Calculated properties

* FeMnBa₂O₆ (No. 123): PET-OMat-S (machine-learned potential) mean atomic volume 13.0 Å3/atom
* HfZrO4 (P-4m2), -1.2% biaxial strain in the (100) plane: HSE06@PBE theoretical electronic band gap 6.23 eV
* L10 PtMn, biaxial ε∥ = +3%, (001) plane: RPBE total magnetic moment per atom 0.00 μB/atom
* NbHfSiGeO₈ (No. 119): r2SCAN density of states N(E) averaged over approximately EF ± 0.4 eV 0.251 states/eV per atom
* Al₄Pt (No. 12), under an applied pressure of 10 GPa: LDA density of states N(E) averaged over approximately EF ± 0.2 eV 0.303 states/eV per atom
* NaCl-type LiH, strained +5.4% in shear between [110] and [001]: PBEsol lowest zone-centre optic mode frequency (negative when imaginary) 625.5 cm^-1, mean electronic dielectric constant ε∞ 4.725, isotropically averaged refractive index n(λ → ∞) 2.174; vs experimental value: unstrained LiH (Fm-3m): electronic permittivity = 3.6 (low temperature), refractive index = 1.9 (prism indices at 436-589 nm extrapolated to infinite wavelength)
* MoNb₂N₃ (No. 187), -3% strain applied along the [1-100] axis: PBEsol theoretical electronic band gap 0.00 eV
* InAl5N6 (Cm), +2.4% biaxial strain in the (100) plane, other dimensions held: vdW-DF-cx electron band mass 0.28 m₀
* HfTiV2N4 (P2/m), +2% biaxial strain in the (001) plane: PBEsol longest center-to-vertex distance in the V coordination polyhedron 2.122 angstrom, ε⊥ (normal to the (001) plane) -1.637 %
* ordered Ge₁.₅Si₁.₅N₄ (No. 9): MACE-MPA-0 (machine-learned potential) mean atomic volume 11.7 Å3/atom
* Au2CdSnS4 (I-42m): PBEsol+D3 mean atomic volume 23.2 Å3/atom
* ordered Al₀.₅Ga₀.₅As (No. 31): PBEsol cell length a 4.014 angstrom, b lattice parameter 6.941 angstrom, cell length c 6.600 angstrom, ρ_calc 4.453 g cm⁻³, mean nearest-neighbour distance 2.458 angstrom, shortest interatomic distance involving Ga 2.463 angstrom
* ZrCuCaO₄ (No. 107): r2SCAN (remark: doubtful) density of states N(E) averaged over approximately EF ± 0.2 eV 0.092 states/eV per atom
* Ge₂As₂Te₅ (No. 164): rVV10 cell length a 4.224 angstrom, cell length c 16.92 angstrom, ρ_calc 5.927 g cm⁻³, mean nearest-neighbour distance 2.960 angstrom, shortest center-to-vertex distance in the Te coordination polyhedron 2.892 angstrom, longest center-to-vertex distance in the Te coordination polyhedron 3.091 angstrom; vs experimental value: a = 4.084, c = 17.01 Å (trigonal), density = 6.3 g/cm³ (trigonal, X-ray density)
* Mo₂TaTi (No. 44), biaxial ε∥ = +2%, (100) plane: EAM (force field) mean atomic volume 16.9 Å3/atom
* AlGaSc₂O₆ (No. 8), biaxial ε∥ = +1.2%, (100) plane: PBEsol (remark: doubtful) orientationally averaged effective hole mass (harmonic average) 2.721 m₀
* GaScO₃ (No. 140): SevenNet-l3i5 (machine-learned potential) (remark: without LO-TO splitting) top zone-centre optical mode 818 cm^-1
* Ir₅La (No. 191): r2SCAN heat of formation -0.31 eV/atom
* fcc Ni: PBE mean atomic volume 10.9 Å3/atom; vs experimental value: volume = 10.94 Å³/atom (diffraction)
* BiSb3SeTe5 (Cm), +2.4% biaxial strain in the (010) plane: HSE06@PBE (remark: doubtful: the gap is so narrow that the bands may be crossed or inverted) theoretical minimum direct band gap 0.081 eV
* Na4SSe (P4/mmm), -1% biaxial strain in the (001) plane: GW (G0W0 from PBE) theoretical electronic band gap 3.94 eV
* MoSTe (No. 160), +2.4% (0001) biaxial strain, out-of-plane dimension fixed: GW (G0W0 from PBEsol) theoretical minimum direct band gap 1.559 eV
* AgLi₅Cl₆ (No. 12): vdW-DF-C09 electron band mass 0.55 m₀
* Re₂YSiC (No. 63): revTPSS density of states N(E) averaged over approximately EF ± 0.2 eV 0.444 states/eV per atom
* CaBe2Ge2-type Pt₂SrAs₂: PBEsol heat of formation -0.77 eV/atom
* In₃Cu₂ (No. 12), under an applied pressure of 5 GPa: PET-MAD-S 1.6 (machine-learned potential) mean atomic volume 18.0 Å3/atom
* Zn₂SrSi₂ (No. 164): optB86b-vdW theoretical electronic band gap 0.00 eV
* Au2CuSn3 (C2/m): LDA density of states N(E) averaged over approximately EF ± 0.4 eV 0.373 states/eV per atom
* V₂NbTaN₄ (No. 6), +0.75% strain applied along the [100] axis: LDA density of states N(E) averaged over approximately EF ± 0.4 eV 0.178 states/eV per atom
* AlYIn₂N₄ (No. 8): vdW-DF2 (remark: doubtful: it includes the strain energy of another functional's geometry) heat of formation -0.82 eV/atom
* NbInO₄ (No. 115): r2SCAN heat of formation -2.38 eV/atom
* Mg10GeBi (C2), +2.4% biaxial strain in the (001) plane: MACE-MPA-0 (machine-learned potential) mean atomic volume 23.4 Å3/atom